First-principles data

Task: estimate the optB88-vdW result for Al3BN2P2 (space group P-4m2) (+2.4% biaxial strain in the (001) plane).
Answer: average volume per atom 13.3 Å^3/atom

Task: estimate the PET-OMat-S (machine-learned potential) result for K2TlTaSe4 (space group #121).
Answer: average volume per atom 33.5 Å^3/atom

Task: estimate the BLYP result for Al3B2As5 (space group #119).
Answer: average volume per atom 20.3 Å^3/atom

Task: estimate the PBEsol result for AlGaN2 (space group P-4m2) (4 + 4 superlattice).
Answer: average volume per atom 10.9 Å^3/atom

In experiments on NiAl (Pm-3m), the volume is 11.96 Å³/atom (diffraction).
Q: What does r2SCAN give for B2 nickel monoaluminide (space group #221)?
A: The average volume per atom is 11.7 Å^3/atom.

Q: What does MACE-MPA-0 (machine-learned potential) give for CeIrCoO6 (space group #149)?
A: The average volume per atom is 12.3 Å^3/atom.

Task: estimate the r2SCAN+rVV10 result for TiRh2Ni (space group P4/mmm).
Answer: average volume per atom 13.0 Å^3/atom

Q: What does PET-OMAD-S (machine-learned potential) give for AgAl7 (space group #65)?
A: The average volume per atom is 16.3 Å^3/atom.